Relaxed structures from a DFT study of Gd on Si's site in HfSiO4 (I41/amd)

They can include metastable forms and reference structures, such as a clean host or a free molecule. Learned potentials proposed many of the starting structures, and made any amorphous part.

A periodic cell (GdHf42O168Si41, charge +2, atomic moments summing to 0.9 μB), relaxed in r2SCAN:
252
Lattice="-13.1625 0 5.9708 -6.5812 -13.1625 0 3.2906 3.2906 14.927" pbc="T T T"
O -4.542 -8.278 0.332
Si -3.294 -4.929 0.741
O -9.959 -12.731 1.833
O -3.302 -6.157 1.815
O -3.295 -3.725 1.832
O -7.303 -12.296 2.051
Si -6.582 -4.902 2.235
Hf -3.312 -1.65 2.243
Gd -5.645 -10.545 2.28
O -5.392 -8.26 2.607
O -7.821 -8.155 2.61
O -1.204 -1.683 2.644
O -5.372 -1.633 2.661
O -7.757 -11.745 3.187
O -11.974 -11.507 3.338
O -7.792 -4.935 3.322
O -5.367 -4.947 3.315
Hf -9.951 -11.53 3.709
Si -6.631 -8.192 3.705
Hf -9.872 -4.934 3.742
Hf -3.295 -4.934 3.736
Si -6.587 -1.635 3.741
O -9.853 -9.454 4.112
O -9.874 -7.016 4.144
O -3.303 -7.039 4.132
O -3.292 -2.867 4.141
O -3.283 -0.438 4.135
O -9.879 -2.842 4.16
O -6.536 -9.604 4.529
O -13.179 -9.461 4.814
O -6.576 -7.058 4.837
O -13.164 -7.036 4.817
O -6.578 -2.859 4.809
O -6.592 -0.418 4.821
O -0.086 -0.495 4.882
Si -9.853 -8.246 5.207
Hf -13.16 -4.971 5.209
Hf -6.584 -4.927 5.218
Si -3.284 -1.651 5.225
Si -9.884 -1.632 5.248
Hf -6.422 -11.624 5.301
Hf -13.176 -11.527 5.25
O -8.611 -11.519 5.525
O -15.368 -11.505 5.614
O -11.073 -11.517 5.627
O -11.092 -4.942 5.644
O -8.656 -4.94 5.632
O -4.51 -4.944 5.624
O -2.077 -4.943 5.621
O -17.969 -11.558 6.098
O -15.259 -8.26 6.313
O -11.07 -8.259 6.289
O -8.617 -8.262 6.268
O -4.522 -8.257 6.31
O -8.657 -1.653 6.314
O -2.073 -1.678 6.31
O -11.095 -1.645 6.341
O -4.508 -1.634 6.293
Si -9.799 -11.517 6.658
Hf -13.145 -8.253 6.701
Si -9.87 -4.95 6.716
Si -3.291 -4.936 6.702
Hf -6.577 -1.651 6.72
Si -16.477 -11.593 6.779
Hf -6.569 -8.209 6.766
Hf -13.165 -1.806 6.758
O -13.183 -10.321 7.125
O -6.541 -10.292 7.116
O -13.165 -6.195 7.122
O -6.59 -6.153 7.124
O -13.155 -3.779 7.134
O -6.586 -3.724 7.109
O -6.599 0.434 7.125
O 0.058 0.426 7.17
O -3.215 0.436 7.747
O -9.802 -10.306 7.751
O -9.86 -6.179 7.778
O -3.292 -6.151 7.779
O -9.878 -3.738 7.8
O -3.295 -3.713 7.776
O -16.526 -10.34 7.862
O -9.758 0.383 7.863
Si -13.127 -11.527 8.221
Si -6.521 -11.493 8.228
Hf -16.389 -8.177 8.212
Hf -9.859 -8.244 8.194
Hf -3.269 -8.211 8.23
Si -13.164 -5.004 8.219
Si -6.591 -4.931 8.198
Hf -9.84 -1.676 8.24
Hf -3.277 -1.627 8.194
O -14.365 -8.253 8.624
O -11.938 -8.261 8.606
O -7.778 -8.224 8.615
O -5.35 -8.212 8.639
O -7.773 -1.67 8.616
O -11.96 -1.595 8.619
O -5.352 -1.616 8.611
O -1.196 -1.643 8.625
O -14.312 -11.516 9.332
O -11.885 -11.52 9.262
O -14.389 -4.975 9.277
O -11.944 -4.981 9.28
O -7.804 -4.931 9.28
O -5.371 -4.931 9.259
O -1.165 1.668 9.29
O 1.269 1.682 9.319
O -18.309 -11.951 9.674
Hf -9.817 -11.51 9.667
Si -13.139 -8.252 9.702
Si -6.572 -8.214 9.714
Hf -9.873 -4.966 9.701
Hf -3.295 -4.891 9.65
Si -13.163 -1.659 9.722
Si -6.56 -1.634 9.701
Si 0.017 -1.631 9.711
Hf -16.314 -11.637 9.917
O -16.492 -9.481 10.124
O -9.856 -9.448 10.093
O -9.874 -7.027 10.098
O -3.248 -6.962 10.122
O -9.889 -2.907 10.129
O -3.29 -2.816 10.085
O -3.269 -0.396 10.09
O -9.725 -0.511 10.177
O -13.143 -9.462 10.786
O -6.575 -9.428 10.794
O -13.158 -7.03 10.769
O -6.591 -6.994 10.779
O -13.134 -2.902 10.762
O -6.572 -2.849 10.772
O -6.568 -0.421 10.788
O 0.029 -0.414 10.79
Si -16.469 -8.256 11.198
Si -9.877 -8.237 11.182
Si -3.259 -8.17 11.204
Hf -13.156 -4.958 11.191
Hf -6.594 -4.918 11.171
Si -9.843 -1.72 11.241
Si -3.282 -1.606 11.176
Hf -6.498 1.64 11.22
Hf 0.027 1.656 11.217
O -4.52 -4.833 11.532
O -2.062 -4.805 11.524
O -11.092 -4.955 11.603
O -8.664 -4.948 11.604
O -4.464 1.664 11.603
O -2.041 1.66 11.6
O -15.147 -11.537 11.706
O 2.093 1.733 11.693
O -17.569 -11.487 11.818
O -4.51 -8.162 12.249
O -15.244 -8.244 12.268
O -11.092 -8.238 12.261
O -8.665 -8.224 12.264
O -8.639 -1.701 12.325
O -11.077 -1.647 12.292
O -4.497 -1.595 12.26
O -2.066 -1.603 12.258
Si -3.288 -4.798 12.565
Hf -13.16 -8.237 12.679
Hf -6.616 -8.228 12.677
Si -9.88 -4.939 12.687
Hf -13.157 -1.676 12.712
Hf -6.57 -1.636 12.694
Hf 0.001 -1.645 12.693
Si -3.251 1.68 12.681
Si -9.752 1.652 12.83
O -13.135 -10.301 13.127
O -6.605 -10.305 13.105
O -13.156 -6.165 13.088
O -6.572 -6.145 13.098
O -13.152 -3.734 13.087
O -6.63 -3.705 13.064
O -6.545 0.432 13.13
O 0.026 0.426 13.116
O -3.257 -6.036 13.575
O -3.308 -3.621 13.692
O -9.847 -10.277 13.768
O -9.886 -6.153 13.767
O -9.883 -3.726 13.773
O -3.269 0.47 13.766
O -16.335 -10.283 13.874
O -9.773 0.423 13.871
Hf -3.408 -8.031 14.095
Si -6.645 -4.909 14.147
Hf -9.876 -8.212 14.172
Si -13.158 -4.948 14.166
Hf -9.853 -1.648 14.217
Hf -3.288 -1.56 14.166
Si -6.558 1.648 14.212
Si 0.008 1.647 14.19
O -5.418 -8.342 14.541
O -14.367 -8.214 14.587
O -11.937 -8.224 14.586
O -7.82 -8.195 14.591
O -11.927 -1.647 14.609
O -7.785 -1.639 14.619
O -5.354 -1.634 14.6
O -1.215 -1.631 14.587
O -14.376 -4.934 15.232
O -5.433 -4.794 15.212
O -11.952 -4.935 15.259
O -7.834 -4.944 15.253
O -7.761 1.647 15.321
O -1.208 1.641 15.27
O 1.22 1.648 15.286
O -5.341 1.656 15.284
Hf -3.4 -4.795 15.482
Si -13.151 -8.22 15.656
Si -6.597 -8.239 15.661
O -3.726 -6.817 15.708
Hf -9.89 -4.932 15.672
Si -6.568 -1.631 15.688
Hf -3.284 1.677 15.68
Hf -9.834 1.67 15.768
O -16.417 -9.4 16.127
O -9.874 -9.43 16.094
O -9.885 -6.998 16.095
O -9.867 -2.855 16.102
O -3.287 -2.804 16.059
O -3.289 -0.385 16.097
O -9.867 -0.406 16.155
O -13.152 -7.004 16.74
O -6.549 -7.017 16.737
O -13.147 -9.426 16.758
O -13.147 -2.847 16.764
O -6.593 -2.843 16.773
O -6.568 -0.418 16.776
Hf -13.165 -4.913 17.144
Hf -6.604 -4.919 17.147
Si -9.882 -8.214 17.162
Si -9.87 -1.646 17.19
Hf -6.576 1.646 17.195
O -11.103 -4.942 17.587
O -8.663 -4.948 17.584
O -4.518 1.674 17.602
O -8.65 1.73 17.672
O -15.224 -8.188 18.299
O -11.09 -8.222 18.253
O -11.082 -1.664 18.274
O -8.656 -1.656 18.273
Hf -13.126 -8.221 18.584
Si -9.881 -4.954 18.656
Si -9.867 1.74 18.766
O -13.216 -6.181 19.071
O -13.175 -3.734 19.085
O -6.615 2.904 19.12
O -9.867 0.45 19.779
O -9.887 2.913 19.938
Si -13.191 -4.963 20.151
O -11.938 -1.651 20.578

A periodic cell (GdHf16O64Si15, charge -1), relaxed in r2SCAN with forces of up to 0.18 eV/Å left:
96
Lattice="6.5812 -6.5812 5.9708 6.5812 6.5812 5.9708 -6.5812 -6.5812 5.9708" pbc="T T T"
O -1.196 -1.615 2.628
O 1.242 -1.597 2.696
Si -0.007 -1.639 3.732
O 1.453 1.176 3.812
Hf 3.386 1.588 3.925
O 3.435 -0.486 4.125
O 3.307 -2.899 4.173
O -0.006 -2.892 4.781
O -0.141 -0.508 4.892
Hf 0.011 -4.942 5.219
Si 3.279 -1.658 5.218
O 4.425 -5.073 5.528
O -4.558 -4.859 5.718
O -2.085 -4.909 5.654
O 2.052 -4.947 5.664
O 4.581 1.626 5.71
O 2.138 1.784 5.866
O 2.038 -1.631 6.26
O 4.446 -1.5 6.317
Hf 6.511 -1.598 6.558
Si -3.283 -4.965 6.73
Si 3.31 -4.941 6.705
O 6.086 -3.51 6.692
Hf -0.023 -1.673 6.701
Hf 6.585 5.034 6.675
Si 3.388 1.683 6.827
O 6.586 -6.159 6.912
O -0.002 -6.149 7.101
O 0 -3.734 7.112
O 6.616 0.446 7.141
O 6.608 2.888 7.144
O 3.345 -3.692 7.739
O -3.291 -6.195 7.77
O 3.365 -6.13 7.808
O -3.469 -3.791 7.866
O 3.334 0.452 7.877
O 3.44 2.899 7.887
Gd 7.182 -4.519 8.129
Hf -3.28 -8.24 8.205
Hf 3.328 -8.191 8.208
Si 0.048 -4.944 8.204
Hf 3.285 -1.636 8.204
Si 6.583 1.669 8.208
O -1.195 -8.184 8.542
O 1.256 -8.109 8.55
O 7.731 -1.895 8.559
O -1.243 -1.709 8.601
O 1.209 -1.687 8.582
O 5.322 -1.607 8.646
O -1.175 -4.929 9.278
O 1.271 -4.925 9.264
O 5.376 1.632 9.308
O 7.794 1.646 9.299
O 5.446 -4.869 9.451
Si 0.03 -8.153 9.601
Hf 3.465 -4.923 9.708
Si -0.006 -1.677 9.657
Si 6.553 -1.672 9.685
Hf 9.845 1.62 9.696
Hf 3.29 1.667 9.734
O 3.275 -9.426 10.123
O 3.326 -7 10.134
O 9.89 -2.888 10.127
O 3.287 -2.848 10.094
O 9.792 -0.479 10.065
O 3.244 -0.405 10.158
O 0.086 -9.406 10.573
O -0.008 -6.964 10.719
O -0.014 -0.431 10.664
O 6.628 -0.442 10.741
O 0.011 -2.864 10.762
O 6.639 -2.881 10.771
Hf -0.098 -11.5 11.116
Si 3.272 -8.221 11.2
Hf 6.623 -5.003 11.245
Hf 0.081 -4.894 11.189
Si 3.284 -1.652 11.191
Si 9.872 -1.661 11.184
O 2.096 -4.925 11.612
O 4.525 -4.958 11.691
O 4.524 -1.669 12.235
O 11.097 -1.632 12.241
O 4.457 -8.3 12.314
O 2.046 -8.218 12.263
O 2.084 -1.679 12.283
O 8.679 -1.647 12.276
Hf 6.603 -1.654 12.649
Si 3.283 -4.948 12.71
O 6.599 -6.179 13.134
O 6.589 -3.701 13.124
O 3.241 -6.182 13.771
O 3.275 -3.735 13.791
Hf 3.272 -8.248 14.178
Si 6.6 -4.933 14.173
O 5.344 -4.948 15.207
O 7.818 -4.931 15.246

A periodic cell (GdHf16O64Si15, charge -1), relaxed in r2SCAN with forces of up to 0.18 eV/Å left:
96
Lattice="6.5812 -6.5812 5.9708 6.5812 6.5812 5.9708 -6.5812 -6.5812 5.9708" pbc="T T T"
O -1.225 -1.579 2.684
O 1.225 -1.58 2.681
Si 0.001 -1.615 3.742
Hf 3.287 1.621 3.833
O 3.344 -2.858 4.174
O 3.326 -0.438 4.174
O 0 -2.857 4.807
O 0.005 -0.473 4.891
Hf 0 -4.907 5.245
Si 3.316 -1.644 5.25
O -4.492 -4.967 5.601
O 4.494 -4.966 5.603
O -2.073 -4.915 5.676
O 2.073 -4.912 5.677
O 4.543 1.653 5.681
O 2.104 1.642 5.816
O 2.091 -1.673 6.322
O 4.508 -1.556 6.339
O 6.586 -3.339 6.415
Si -3.317 -4.945 6.727
Si 3.317 -4.946 6.727
Hf 0.002 -1.655 6.711
Hf 6.583 -1.44 6.744
Hf 6.581 5.086 6.706
Si 3.356 1.648 6.8
O 6.582 -6.09 6.958
O 0.001 -6.127 7.085
O 0 -3.717 7.144
O 6.581 0.566 7.173
O 6.581 2.973 7.159
O -3.304 -6.154 7.803
O 3.301 -6.156 7.802
O -3.423 -3.722 7.798
O 3.43 -3.724 7.8
O 3.413 0.417 7.854
O 3.353 2.874 7.861
Hf -3.294 -8.202 8.223
Hf 3.294 -8.203 8.223
Si 0 -4.952 8.207
Gd 6.571 -4.397 8.218
Hf 3.283 -1.651 8.219
Si 6.581 1.785 8.247
O 1.23 -8.052 8.538
O -1.23 -8.05 8.539
O 5.388 -1.755 8.634
O 7.777 -1.751 8.636
O -1.221 -1.685 8.606
O 1.223 -1.686 8.607
O -1.209 -4.958 9.29
O 1.208 -4.958 9.29
O 5.373 1.702 9.332
O 7.789 1.702 9.332
Si 0 -8.241 9.589
O 5.233 -5.088 9.614
O 7.925 -5.07 9.607
Si 0 -1.69 9.676
Si 6.582 -1.648 9.741
Hf 3.295 1.642 9.735
Hf 9.869 1.643 9.736
Hf 3.291 -4.961 9.806
O -0.002 -9.731 10.058
O 3.239 -9.44 10.145
O 3.251 -7.021 10.145
O 3.25 -2.871 10.128
O 9.915 -2.871 10.128
O 3.333 -0.449 10.121
O 9.832 -0.448 10.123
O 0.001 -0.476 10.723
O 0.002 -7.128 10.797
O 0 -2.893 10.759
O 6.579 -2.89 10.775
O 6.581 -0.415 10.767
Hf 0.001 -11.525 11.062
Si 3.267 -8.226 11.22
Hf -0.001 -4.894 11.186
Si 3.285 -1.658 11.204
Si 9.879 -1.658 11.204
Hf 6.581 -5.003 11.282
O 2.037 -4.928 11.652
O 4.477 -4.935 11.79
O 4.494 -8.251 12.291
O 2.077 -8.137 12.311
O 4.51 -1.679 12.259
O 8.652 -1.68 12.257
O 2.076 -1.632 12.283
O 11.087 -1.632 12.284
Hf 6.581 -1.631 12.684
Si 3.224 -4.932 12.772
O 6.582 -6.175 13.109
O 6.582 -3.705 13.146
O 3.167 -6.163 13.826
O 3.225 -3.706 13.833
Hf 3.3 -8.232 14.191
Si 6.581 -4.947 14.192
O 5.31 -5.134 15.184
O 7.853 -5.133 15.185

A periodic cell (GdHf16O64Si15, charge +2, net moment 1 μB), relaxed in HSE06 with forces of up to 0.21 eV/Å left:
96
Lattice="6.5812 -6.5812 5.9708 6.5812 6.5812 5.9708 -6.5812 -6.5812 5.9708" pbc="T T T"
O -1.208 -1.669 2.635
O 1.186 -1.584 2.638
Si -0.015 -1.651 3.741
O 1.413 1.207 3.666
Hf 3.412 1.517 3.902
O 3.261 -2.921 4.134
O 3.36 -0.527 4.148
O 0.004 -2.893 4.777
O -0.108 -0.499 4.878
Hf 0.007 -4.928 5.223
Si 3.232 -1.716 5.218
O 4.454 -5.08 5.557
O -2.185 -4.932 5.602
O 2.054 -4.942 5.634
O 4.602 1.613 5.697
O 2.18 1.661 5.804
O -4.778 -4.982 6.058
O 2.029 -1.689 6.304
O 4.427 -1.591 6.284
Hf 6.467 -1.539 6.519
Si 3.288 -4.972 6.688
O 6.147 -3.561 6.738
Hf -0.024 -1.644 6.748
Hf 6.573 4.818 6.746
Si -3.301 -5.017 6.755
Si 3.413 1.637 6.799
O -0.032 -6.12 7.104
O -0.034 -3.706 7.121
O 6.629 0.456 7.091
O 6.625 2.846 7.136
O -3.171 -6.204 7.823
O 3.232 -6.166 7.787
O -3.353 -3.775 7.843
O 3.337 -3.753 7.766
O 3.428 2.857 7.846
O 3.368 0.421 7.853
O 5.856 -5.725 8.026
Hf -3.283 -8.264 8.192
Hf 3.286 -8.23 8.197
Si -0.001 -4.915 8.188
Gd 7.527 -3.966 8.221
Hf 3.264 -1.666 8.211
Si 6.617 1.617 8.207
O -1.208 -8.175 8.53
O 1.222 -8.107 8.534
O 7.763 -1.682 8.568
O 5.337 -1.579 8.588
O -1.203 -1.571 8.686
O 1.2 -1.579 8.676
O 5.415 -5.186 9.13
O -1.167 -4.892 9.302
O 1.223 -4.907 9.255
O 5.41 1.61 9.287
O 7.819 1.602 9.276
Si 0.006 -8.109 9.578
Hf 3.241 -4.966 9.664
Si 6.531 -1.614 9.661
Hf 3.346 1.628 9.667
Hf 9.872 1.605 9.66
Si 0.009 -1.538 9.778
O 3.238 -9.477 10.127
O 3.286 -7.048 10.122
O 3.281 -2.87 10.079
O 9.848 -2.906 10.104
O 9.832 -0.477 10.078
O 3.236 -0.421 10.159
O 6.625 -3.01 10.495
O 0.037 -9.337 10.582
O -0.022 -6.932 10.693
O 0.015 -2.81 10.802
O 6.582 -0.474 10.788
O -0.008 -0.372 10.945
Hf -0.103 -11.334 11.084
Si 3.261 -8.267 11.201
Hf 6.741 -5.037 11.244
Hf 0.072 -4.885 11.169
Si 3.275 -1.672 11.183
Si 9.863 -1.686 11.173
O 4.569 -4.94 11.499
O 2.13 -4.938 11.577
O 4.522 -1.713 12.209
O 8.652 -1.698 12.24
O 2.038 -8.287 12.268
O 4.471 -8.288 12.299
O 2.077 -1.669 12.29
O 11.082 -1.654 12.257
Si 3.383 -4.939 12.62
Hf 6.583 -1.625 12.661
O 6.64 -6.136 13.128
O 6.647 -3.698 13.063
O 3.348 -6.157 13.704
O 3.334 -3.747 13.719
Hf 3.35 -8.184 14.176
Si 6.644 -4.89 14.163
O 5.391 -4.891 15.196
O 7.833 -4.893 15.28

A periodic cell (GdHf16O64Si15, net moment 1 μB), relaxed in HSE06 with forces of up to 0.14 eV/Å left:
96
Lattice="6.5812 -6.5812 5.9708 6.5812 6.5812 5.9708 -6.5812 -6.5812 5.9708" pbc="T T T"
O 0.304 0.28 0.818
O -1.167 -1.408 2.633
O 1.244 -1.668 2.659
Si 0.034 -1.615 3.721
Hf 3.161 1.644 3.744
O 3.293 -0.437 4.138
O 3.339 -2.87 4.165
O -0.031 -2.849 4.768
O 0.026 -0.423 4.827
Hf -0.01 -4.937 5.2
Si 3.309 -1.643 5.217
O -4.44 -4.858 5.564
O 4.543 -4.98 5.668
O -2.068 -4.933 5.654
O 2.078 -4.945 5.652
O 4.531 1.641 5.656
O 2.149 1.654 5.735
O 2.093 -1.661 6.284
O 4.508 -1.614 6.304
Hf 6.629 4.909 6.593
Si -3.309 -4.931 6.713
Si 3.297 -4.924 6.687
Hf -0.001 -1.652 6.685
Hf 6.598 -1.707 6.657
Si 3.369 1.652 6.767
O 6.592 -3.677 6.909
O -0.05 -6.141 7.091
O -0.045 -3.73 7.086
O 6.595 0.422 7.136
O 6.586 2.841 7.136
O -3.352 -6.159 7.761
O 3.437 -6.096 7.822
O -3.344 -3.73 7.794
O 3.354 -3.736 7.792
O 3.352 0.44 7.83
O 3.373 2.877 7.819
Hf -3.287 -8.22 8.199
Hf 3.313 -8.224 8.203
Gd 6.008 -5.168 8.23
Si -0.146 -4.935 8.162
Hf 3.301 -1.623 8.202
Si 6.606 1.629 8.209
O -1.201 -8.183 8.577
O 1.241 -8.133 8.59
O -1.223 -1.73 8.559
O 1.219 -1.735 8.56
O 7.795 -1.671 8.609
O 5.367 -1.755 8.656
O 1.075 -4.947 9.229
O -1.317 -4.943 9.257
O 5.393 1.642 9.29
O 7.803 1.651 9.303
O 7.728 -4.945 9.485
Si 0.013 -8.183 9.647
Si -0.004 -1.713 9.618
Hf 3.026 -4.905 9.68
Si 6.604 -1.671 9.701
Hf 9.886 1.637 9.712
Hf 3.331 1.662 9.724
O 3.358 -9.386 10.084
O 3.235 -6.967 10.117
O 5.007 -4.767 10.067
O 9.863 -2.862 10.129
O 3.183 -2.848 10.089
O 3.304 -0.433 10.12
O 9.9 -0.438 10.116
O -0.023 -0.47 10.605
O 0.027 -9.421 10.656
O 0 -6.994 10.749
O 0.01 -2.906 10.728
O 6.59 -0.425 10.745
O 6.671 -2.826 10.842
Hf 0.082 -11.52 11.138
Si 3.296 -8.188 11.179
Hf -0.065 -4.961 11.204
Si 3.301 -1.66 11.177
Si 9.894 -1.644 11.191
Hf 6.703 -4.913 11.337
O 2.108 -4.916 11.6
O 4.662 -5.056 12.006
O 2.087 -8.22 12.247
O 4.523 -1.687 12.236
O 4.5 -8.184 12.256
O 2.114 -1.723 12.261
O 11.108 -1.66 12.263
O 8.702 -1.59 12.29
Hf 6.599 -1.628 12.665
Si 3.236 -4.948 12.762
O 6.696 -6.175 13.167
O 6.679 -3.697 13.169
O 3.182 -6.162 13.814
O 3.233 -3.729 13.809
Hf 3.274 -8.251 14.172
Si 6.621 -4.939 14.204
O 5.375 -4.939 15.229
O 7.846 -4.929 15.252

A periodic cell (GdHf16O64Si15, net moment 1 μB), relaxed in HSE06 with forces of up to 0.25 eV/Å left:
96
Lattice="6.5812 -6.5812 5.9708 6.5812 6.5812 5.9708 -6.5812 -6.5812 5.9708" pbc="T T T"
O -1.218 -1.591 2.678
O 1.212 -1.587 2.663
Si 0.003 -1.63 3.735
Hf 3.264 1.617 3.81
O 3.332 -2.862 4.165
O 3.319 -0.449 4.171
O 0.006 -2.87 4.795
O 0.032 -0.494 4.882
Hf 0.005 -4.927 5.249
Si 3.327 -1.656 5.241
O -4.478 -5.019 5.585
O 4.508 -4.975 5.611
O -2.069 -4.936 5.676
O 2.087 -4.921 5.676
O 4.536 1.64 5.676
O 2.104 1.627 5.782
O 6.709 -3.34 6.309
O 2.118 -1.695 6.324
O 4.541 -1.585 6.311
Si -3.315 -4.963 6.72
Si 3.324 -4.968 6.725
Hf 0.01 -1.688 6.695
Hf 6.597 -1.377 6.742
Hf 6.581 5.066 6.705
Si 3.345 1.635 6.783
O 6.578 -6.086 6.929
O 0.011 -6.16 7.111
O 0.005 -3.748 7.131
O 6.58 0.574 7.191
O 6.58 2.965 7.159
O -3.299 -6.159 7.806
O 3.281 -6.173 7.797
O 3.483 -3.753 7.8
O -3.429 -3.731 7.773
O 3.391 0.408 7.841
O 3.351 2.852 7.849
Hf -3.309 -8.216 8.217
Hf 3.301 -8.225 8.221
Si -0.002 -4.964 8.208
Gd 6.483 -4.352 8.183
Hf 3.286 -1.669 8.214
Si 6.585 1.796 8.258
O 1.215 -8.159 8.585
O -1.223 -8.107 8.564
O 5.411 -1.782 8.605
O 7.772 -1.75 8.617
O -1.211 -1.713 8.592
O 1.228 -1.722 8.597
O -1.213 -4.952 9.281
O 1.206 -4.95 9.285
O 5.379 1.697 9.331
O 7.791 1.696 9.331
O 7.878 -5.025 9.549
Si -0.014 -8.168 9.621
O 5.245 -5.148 9.598
Si 0.005 -1.727 9.651
Si 6.588 -1.656 9.732
Hf 3.309 1.631 9.73
Hf 9.866 1.64 9.734
Hf 3.286 -4.977 9.808
O 3.246 -7.043 10.132
O 3.269 -2.881 10.125
O 9.904 -2.872 10.121
O 3.339 -0.471 10.106
O 9.842 -0.458 10.125
O 3.241 -9.455 10.153
O -0.146 -9.614 10.343
O 0.007 -0.509 10.687
O 0.014 -7.05 10.79
O 0 -2.89 10.762
O 6.564 -2.902 10.751
O 6.581 -0.434 10.761
Hf 0.011 -11.644 11.052
Si 3.272 -8.234 11.215
Hf -0.008 -4.871 11.184
Si 3.291 -1.668 11.198
Si 9.875 -1.667 11.202
Hf 6.582 -5.022 11.265
O 2.04 -4.944 11.657
O 4.474 -4.943 11.773
O 4.494 -8.259 12.281
O 2.076 -8.118 12.296
O 4.506 -1.682 12.263
O 8.652 -1.693 12.262
O 2.077 -1.639 12.268
O 11.085 -1.644 12.277
Hf 6.578 -1.66 12.677
Si 3.232 -4.941 12.766
O 6.595 -6.206 13.111
O 6.576 -3.727 13.136
O 3.193 -6.163 13.828
O 3.224 -3.719 13.825
Hf 3.31 -8.242 14.187
Si 6.583 -4.977 14.156
O 5.342 -5.074 15.188
O 7.823 -5.036 15.196

A periodic cell (GdHf16O64Si15, charge +2, net moment 1 μB), relaxed in DD-RSH-CAM with forces of up to 0.11 eV/Å left:
96
Lattice="6.5812 -6.5812 5.9708 6.5812 6.5812 5.9708 -6.5812 -6.5812 5.9708" pbc="T T T"
O -1.196 -1.66 2.631
O 1.178 -1.595 2.633
Si -0.012 -1.653 3.737
O 1.411 1.228 3.686
Hf 3.411 1.516 3.907
O 3.264 -2.91 4.135
O 3.355 -0.531 4.152
O 0.002 -2.889 4.772
O -0.09 -0.507 4.873
Hf 0.012 -4.926 5.223
Si 3.235 -1.715 5.217
O 4.452 -5.064 5.562
O -2.202 -4.937 5.607
O 2.062 -4.945 5.635
O 4.592 1.612 5.698
O 2.186 1.654 5.815
O -4.773 -4.982 6.051
O 2.04 -1.687 6.302
O 4.425 -1.597 6.277
Hf 6.467 -1.539 6.504
Si 3.289 -4.97 6.689
O 6.173 -3.559 6.716
Hf -0.017 -1.65 6.742
Hf 6.577 4.792 6.735
Si -3.311 -5.015 6.758
Si 3.412 1.636 6.802
O -0.029 -6.11 7.101
O -0.034 -3.714 7.122
O 6.621 0.456 7.093
O 6.621 2.829 7.136
O -3.192 -6.2 7.821
O 3.241 -6.158 7.785
O -3.362 -3.778 7.839
O 3.328 -3.761 7.766
O 3.429 2.848 7.846
O 3.377 0.427 7.854
O 5.829 -5.688 8.086
Hf -3.284 -8.262 8.188
Hf 3.291 -8.226 8.196
Si -0.005 -4.916 8.188
Gd 7.53 -3.955 8.227
Hf 3.269 -1.671 8.212
Si 6.617 1.609 8.207
O -1.2 -8.166 8.523
O 1.216 -8.108 8.528
O 7.763 -1.683 8.574
O 5.348 -1.596 8.59
O -1.193 -1.578 8.681
O 1.196 -1.586 8.674
O 5.406 -5.149 9.173
O -1.166 -4.902 9.297
O 1.211 -4.913 9.254
O 5.42 1.608 9.287
O 7.811 1.598 9.272
Si 0.007 -8.11 9.568
Hf 3.231 -4.965 9.672
Si 6.535 -1.614 9.66
Hf 3.353 1.629 9.665
Hf 9.867 1.611 9.666
Si 0.011 -1.547 9.771
O 3.245 -9.469 10.129
O 3.283 -7.054 10.12
O 3.28 -2.863 10.083
O 9.857 -2.898 10.109
O 9.846 -0.482 10.081
O 3.243 -0.433 10.154
O 6.63 -2.992 10.509
O 0.03 -9.332 10.564
O -0.021 -6.942 10.684
O 0.015 -2.813 10.795
O 6.579 -0.48 10.783
O -0.009 -0.39 10.932
Hf -0.097 -11.332 11.068
Si 3.263 -8.265 11.199
Hf 0.066 -4.893 11.165
Si 3.278 -1.672 11.182
Si 9.869 -1.685 11.173
Hf 6.734 -5.035 11.252
O 4.55 -4.943 11.518
O 2.129 -4.94 11.582
O 4.514 -1.706 12.209
O 8.664 -1.692 12.237
O 2.046 -8.279 12.261
O 4.467 -8.278 12.296
O 2.085 -1.675 12.283
O 11.079 -1.662 12.256
Si 3.371 -4.939 12.629
Hf 6.586 -1.622 12.656
O 6.638 -6.132 13.128
O 6.644 -3.705 13.067
O 3.341 -6.149 13.711
O 3.325 -3.753 13.722
Hf 3.354 -8.18 14.176
Si 6.643 -4.893 14.16
O 5.397 -4.893 15.191
O 7.828 -4.895 15.27
